Simulation summary

| crystal | space group | case | measured | method | remark | result |
|---|---|---|---|---|---|---|
| Ti$_2$Co | No. 139 | - | - | HSE06 | - | DOS near E$_F$ (about ±0.4 eV) 0.569 states/eV per atom; spin polarisation near the Fermi level 16.31 %; maximum spin magnetic moment on a single atom 1.653 μ_B |
| Rb$_5$K$_3$Th$_2$Se$_8$ | No. 1 | - | - | HSE06 | - | ΔE$_{mix}$ vs. C2/m K$_4$ThSe$_4$ and C2/m Rb$_4$ThSe$_4$ 1.940 meV per atom |
| Ag2Te3Mo3O16 | C2 | neutral Te interstitial, 24-atom cell | undoped Ag2Te3Mo3O16 (C2): band gap = 2.85 eV | r2SCAN | - | calculated largest energy gap near the Fermi level 1.010 eV; calculated ε(lowest unoccupied) − ε(highest occupied) 0.087 eV |
| Cs$_2$ZrCl$_4$Br$_2$ | No. 12 | (100) face, 12.8 Å thick | - | r2SCAN | - | calculated minimum direct energy gap 3.679 eV |
| stibnite Sb2S3 | Pnma | B substituting for Sb (3-fold site), 1 in 24 | - | r2SCAN+D3(BJ) | - | substitution energy 0.47 eV |
| Zr2Ta3Ge4 | P21/c | (010) surface, 13.9 Å film | - | HSE06 | - | DOS near E$_F$ (about ±0.2 eV) 0.311 states/eV per atom |
| YPt$_6$Ga | No. 123 | Li incorporated on the Ga sublattice, 1 out of 4 | - | HSE06 | - | DOS near E$_F$ (about ±0.4 eV) 0.538 states/eV per atom |
| Zr$_2$TiNbN$_4$ | No. 187 | neutral Zr antisite on the Nb site, supercell of 72 atoms | - | PBEsol | - | DOS near E$_F$ (about ±0.4 eV) 0.361 states/eV per atom |
| Mg2CeNi9 | R-3m | - | - | PBEsol | - | cell parameter a 4.782 Å; unit cell dimension c 23.44 Å |
| Rb$_2$KTa$_2$NbO$_9$ | No. 156 | - | - | r2SCAN | - | static dielectric constant 44.3 |
| CaZnGe | P63/mmc | - | - | r2SCAN+rVV10 | - | calculated electronic band gap 0.00 eV |
| Mg$_3$La$_3$Pt$_2$Pd | No. 189 | (10-10) face, 13.2 Å thick | - | r2SCAN | - | WF 2.66 eV |
| Zr$_5$S$_2$ | No. 2 | neutral Zr antisite on the S site, supercell of 28 atoms | - | PBEsol | - | DOS near E$_F$ (about ±0.4 eV) 0.790 states/eV per atom |
| Zr$_4$Ag$_3$ | No. 139 | (100) face, 6.7 Å thick | - | HSE06 | - | DOS near E$_F$ (about ±0.2 eV) 0.657 states/eV per atom |
| Li$_2$PbMnCl$_6$ | No. 148 | - | - | HSE06 | - | magnetic moment 0.50 μB/atom |
| wurtzite-stannite Cu$_2$CdGeS$_4$ | - | Bi incorporated on the Ge sublattice, 1 out of 4 | - | r2SCAN | - | cell parameter a 7.758 Å; length of lattice vector b 6.627 Å; unit cell dimension c 6.368 Å; ⟨d⟩ from the doped site to its 4 NNs 2.622 Å; relative change in volume per atom 3.415 % |
| Ti3VC2N2 | Cm | - | - | WC | - | DOS near E$_F$ (about ±0.2 eV) 0.422 states/eV per atom |
| CsAsH | No. 12 | - | - | PBEsol | - | calculated electronic band gap 0.49 eV |
| LaMn$_2$BSi$_2$ | No. 123 | Ga incorporated on the B sublattice, 1 out of 4 | - | r2SCAN+rVV10 | - | substitution energy 1.36 eV |
| barite (BaSO$_4$) | - | (001) face, 7.1 Å thick | - | HSE06 | - | calculated electronic band gap 6.77 eV |
| Au$_2$AgIn$_2$ | No. 59 | (010) face, 9.3 Å thick | - | WC | doubtful | DOS near E$_F$ (about ±0.2 eV) 0.265 states/eV per atom |
| La3Ga2Ge4 | C2/m | - | - | HSE06 | - | DOS near E$_F$ (about ±0.2 eV) 0.349 states/eV per atom |
| Ti$_4$MoRh$_{11}$ | No. 123 | intermediate pair | - | MS0 | - | DOS near E$_F$ (about ±0.4 eV) 0.805 states/eV per atom |
| ZrPtSi | No. 189 | (10-10) face, 20.8 Å thick | - | r2SCAN+D3(BJ) | - | WF 4.46 eV |
| SrZrPd2 | P4/mmm | - | - | LDA | doubtful: it includes the strain energy of another functional's geometry | E$_{form}$ -0.63 eV per atom |
| CdHg$_6$SeTe$_2$S$_4$ | No. 8 | - | - | PBEsol | - | G$_{VRH}$ 14.16 GPa; E$_{VRH}$ 38.84 GPa; frequency of the highest optical mode at Γ in the computed cell 270.4 cm⁻¹; ΔE$_{mix}$ vs. Imm2 CdHg$_6$SeTe$_6$ and Imm2 CdHg$_6$SeS$_6$ 12.74 meV per atom; ν$_H$ 0.372; longitudinal acoustic velocity (polycrystalline average) 3.039 km s⁻¹ |
| Co$_3$PdNi$_3$ | No. 146 | neutral Pd antisite on the Co site, relative to the pure elements, supercell of 28 atoms | - | SOGGA | doubtful: it includes the strain energy of another functional's geometry | ΔE$_f$ -0.05 eV |
| Nb$_2$WMoSi$_8$ | No. 35 | neutral Si vacancy (next to 1 Mo, 1 Nb, 5 Si and 3 W), supercell of 36 atoms | - | r2SCAN | - | DOS near E$_F$ (about ±0.4 eV) 0.310 states/eV per atom |
| Nb5Au | P2/m | - | - | vdW-DF2 | - | DOS near E$_F$ (about ±0.4 eV) 0.955 states/eV per atom |
| NaAg$_3$S$_2$ | No. 227 | Ni incorporated on the Ag sublattice, 1 out of 12 | - | LDA | doubtful: it includes the strain energy of another functional's geometry | substitution energy 0.87 eV |
| MnS$_2$O$_6$F$_2$ | No. 147 | neutral Mn antisite on the S site, supercell of 33 atoms | - | HSE06 | - | calculated largest energy gap near the Fermi level 1.467 eV; calculated ε(lowest unoccupied) − ε(highest occupied) 0.667 eV; total spin moment m$_s$ of the cell 16 μ_B; maximum spin magnetic moment on a single atom 4.427 μ_B |
| Ti5AlPb2 | I4/mcm | (101) surface, 6.9 Å film | - | r2SCAN+SOC | doubtful: it includes the strain energy of another functional's geometry | E$_{surf}$ 1.63 J/m² |